DFT results

TaRu (Imma)
functional: PET-OMat-S (machine-learned potential)
formation energy: -0.24 eV/atom

orthorhombic aluminium antimonide (Cmcm, no. 63)
functional: DFT (PBEsol)
average DOS within approximately ±0.2 eV of the Fermi level: 0.333 states/eV per atom
average band velocity magnitude at EF: 8.467 10⁵ m/s
total-energy difference E − E_Cm: -131.5 meV per atom

monoclinic Cd5Be3S7Te (Cm, no. 8)
functional: GLLB-SC
harmonic average of the effective mass of holes over crystal directions: 0.607 m0

L10 NiFe
functional: EAM (force field)
remark: not the ground state
volume per atom: 11.3 Å^3/atom
measured: volume 11.49 Å³/atom (diffraction)